Simulation summary

rhombohedral V3Mo2 in R-3m / PET-OMat-S (machine-learned potential) (remark: without LO-TO splitting) / highest-frequency Γ mode without LO–TO splitting 261 1/cm
tetragonal MgZr3 in I4/mmm, +1.5% biaxial strain in the (001) plane, other dimensions held / DFT-PBEsol (remark: without LO-TO splitting) / highest-frequency Γ mode without LO–TO splitting 257 1/cm
orthorhombic HgP2 in Pna21, +1.5% uniaxial strain along [001] / PET-OMat-S (machine-learned potential) / energy relative to the unstrained structure 0.950 meV per atom / uniaxial stress (+ tensile, − compressive) 0.862 GPa
Sb2Al3P5 in I-4m2, at 3 GPa / GAM / lowest Γ-point phonon frequency excluding acoustic modes (imaginary reported as negative) -127.2 1/cm
LiYSe2 in P4/mmm, on the lattice of LiYS2 / DFT-HSE06 / average distance from each atom to its closest neighbor 2.640 Å / mean Se-site bond distance (CN = 6) 2.719 Å
monoclinic InTaSe4 in P2/c / HISS+SOC / atomic volume 25 Å³ per atom
tetragonal NbRhCo2 in P4/mmm / DFT-HSE06 / bulk modulus K 271 GPa
orthorhombic Ba2Sr2SbBr5 in Immm / DFT-r2SCAN (remark: doubtful: two programs disagree under PBEsol) / atomic volume 39 Å³ per atom
Al3NPAs in Imm2, at 7.5 GPa / DFT-HSE06 / calculated min. direct gap 1.366 eV
MoRh in P2/m / DFT-PBEsol / average DOS within approximately ±0.2 eV of the Fermi level 0.736 states/eV per atom
tetragonal CaZnLaAg in P4mm / DFT-PBEsol (remark: without LO-TO splitting) / highest-frequency Γ mode without LO–TO splitting 167 1/cm
tetragonal WRh2Al in P4/mmm / PET-OMAD-S (machine-learned potential) / E_f -0.6 eV/atom
monoclinic Sn5GeAs6 in Cm / r²SCAN+rVV10 / atomic volume 27 Å³ per atom
orthorhombic Zr2N in Pnnm / DFT-HSE06 / atomic volume 16 Å³ per atom
La2Rh3Al in R-3m / LAK (remark: doubtful: it includes the strain energy of another functional's geometry) / E_f -0.9 eV/atom
Ba2NiN2 in Fmmm / optB88-vdW (remark: doubtful: it includes the strain energy of another functional's geometry) / E_f -0.8 eV/atom
scheelite-type CaMoO4 / HSE06+BSE / lowest direct exciton binding energy 1.383 eV / E_X (lowest bright state) 3.814 eV / refractive index n at 589 nm with electron-hole interaction 2.071 [observed: refractive index = 1.974 (powellite, tetragonal, at 589 nm)]
cubic NiAu2Zn in Fm-3m / DFT-r2SCAN / average DOS within approximately ±0.2 eV of the Fermi level 0.443 states/eV per atom / Fermi-surface average of v_F 7.935 10⁵ m/s / direction-averaged Drude plasma frequency 7.388 eV / mean ρ_0 × λ over crystal directions 7.632 10⁻¹⁶ Ω m²
trigonal HfV2C2N in P3m1, on the lattice of HfTi2C2N / DFT-HSE06 / calculated VBM–CBM gap 0.0 eV
W3Ru in Fm-3m / DFT-r2SCAN / atomic volume 15 Å³ per atom
Zr4C3N in P4/mmm / PET-MAD-S 1.6 (machine-learned potential) / atomic volume 13 Å³ per atom
wurtzite CdSe, +1% uniaxial strain along [1-100] / PBEsol on HSE06 bands with spin–orbit coupling / electron mobility (directional average, 300 K) 725.8 cm²/Vs / electron mobility along the stress direction at 300 K 734.1 cm²/Vs / mean electron mobility transverse to the applied stress at 300 K 721.7 cm²/Vs / orientation-averaged mobility of holes at 300 K 40.49 cm²/Vs / hole mobility along the stress direction at 300 K 33.27 cm²/Vs / mean transverse hole mobility μ_h (⊥ loading axis, T = 300 K) 44.10 cm²/Vs [observed: CdSe (P63mc): hole mobility = 75 cm²/(V s) (single crystal, 298 K, drift mobility, semi-insulating, vapour-grown, transient EBC time-of-flight); unstrained CdSe (P63mc): electron mobility = 650 cm²/(V s) (295 K)]
monoclinic AlSbO4 in P21/c / DFT (LDA) / calculated min. direct gap 1.914 eV
tetragonal BaRuIrAs2 in I-4m2 / OFR2 / atomic volume 21 Å³ per atom
tetragonal ordered Ga0.75Al0.25N in I-42m, -3% uniaxial strain along [001] / DFT-PBEsol (remark: without LO-TO splitting) / highest-frequency Γ mode without LO–TO splitting 710 1/cm
trigonal Sn2SiGe3 in P3m1 / DFT (LDA) / E_f 0.1 eV/atom
Hf2ZnN in R-3m, +1.2% biaxial strain in the (0001) plane / DFT-r2SCAN / average DOS within approximately ±0.2 eV of the Fermi level 0.344 states/eV per atom / energy relative to the unstrained structure 4.014 meV per atom / half-trace of the in-plane stress tensor (compression negative) 3.454 GPa
cubic antiperovskite La3AlN / DFT-PBEsol / E_f -0.8 eV/atom
rhombohedral LiSc2BiO6 in R3 / DFT-PBEsol / C44 53.79 GPa / Poisson's ratio (Voigt–Reuss–Hill average) 0.285 / speed of sound (longitudinal, polycrystalline) 5.810 km s⁻¹ / shear sound speed (polycrystalline) 3.185 km s⁻¹ / Debye characteristic temperature from elastic data 461.4 K
monoclinic Sn2TeSe6 in C2/m / OFR2 (remark: doubtful: the gap is so narrow that the bands may be inverted) / hole eff. mass (directional harmonic avg.) 0.560 m_e
orthorhombic ordered Mg0.2Cd0.8Se0.2Te0.8 in Imm2 / PET-OMat-S (machine-learned potential) / E_f -0.6 eV/atom
Al5N4As in I-4m2 / PET-OMat-S (machine-learned potential) / C44 96.10 GPa / Poisson's ratio (Voigt–Reuss–Hill average) 0.288 / empirical Vickers hardness estimate 11.18 GPa / speed of sound (longitudinal, polycrystalline) 8.400 km s⁻¹ / shear sound speed (polycrystalline) 4.584 km s⁻¹ / Debye characteristic temperature from elastic data 655.2 K